Calculated properties

## spinel In2CdO4, neutral vacancy on the O sublattice, 28-atom cell
DFT-PBEsol results
average outward displacement of the defect's nearest neighbors: -0.083 Å
largest displacement of a host atom: 0.338 Å

## Ni3Pd, thin (110)-oriented layer, about 8 Å thick ({111} on the underlying cubic axes), with Pt for the outermost Pd
DFT-PBEsol results
mean nearest-neighbor separation: 2.455 Å
thickness between the outermost atoms: 6.314 Å
separation between a replacement atom and the closest atom in the rest of the thin film: 2.521 Å

## rhombohedral TiBaO3, N substitutional on O, 1 in 21
DFT-PBEsol results
net spin magnetisation per cell: 1 μ_B
maximum site-projected spin moment: 0.515 μ_B

## SnPt2Se6 (space group R-3), neutral Pt-on-Se antisite, 36-atom cell
PBE+D3(BJ) results
DOS near EF (about ±0.4 eV): 0.202 states/eV per atom

## PdPtFe2 (space group Pmmm, orthorhombic), (110) surface plane, 8.8 Å film
PET-OMat-S (machine-learned potential) results
surface formation energy: 1.7 J/m2

## Hf3Si3N8 (space group C2, monoclinic)
PET-MAD-S 1.6 (machine-learned potential) results
V/N: 12 Å3/atom

## V2TaB6 (space group R-3m, rhombohedral)
DFT-r2SCAN results
formation energy from the elements: -0.7 eV atom⁻¹

## RuPt (space group P-6m2)
DFT (LDA) results
DOS near EF (about ±0.2 eV): 1.390 states/eV per atom
mean magnitude of the group velocity on the Fermi surface: 3.571 10⁵ m/s

## SnSeTe (space group P3m1), (11-20) surface, 4.1 Å film
DFT-r2SCAN results
DOS near EF (about ±0.2 eV): 0.625 states/eV per atom

## VNbO5 (space group Pmn21, orthorhombic)
SevenNet-l3i5 (machine-learned potential) results
V/N: 14 Å3/atom

## m-ZrO2, (010) surface plane, 10.4 Å film
DFT-PBEsol results
theoretical min. direct gap: 2.086 eV
lab value: bulk ZrO2 (monoclinic, P21/c): smallest direct gap 5.3 eV (electron energy loss spectroscopy)

## A15 GaNb3
r²SCAN+SOC results
DOS near EF (about ±0.4 eV): 1.186 states/eV per atom

## monoclinic CsH2PO4 (space group P21/m, monoclinic)
DFT-PBEsol results
V/N: 14 Å3/atom
lab value: volume 14.67 Å³/atom (diffraction)

## Bi3Pd2Pt (space group R-3c, rhombohedral)
LAK results
DOS near EF (about ±0.4 eV): 0.480 states/eV per atom

## BP (space group P63/mmc, hexagonal), nanosheet, 2 layers
DFT-HSE06 results
remark: doubtful: the k-points may have missed a band edge, or a crossing of bands
theoretical VBM–CBM gap: 0.8 eV
lab value: bulk BP (adamantine, F-43m): band gap 2.0 eV (300 K)

## AlGa3In2N6 (space group P3m1, trigonal)
RPBE results
theoretical max. energy gap near EF: 0.530 eV
theoretical ε(lowest unoccupied) − ε(highest occupied): 0.530 eV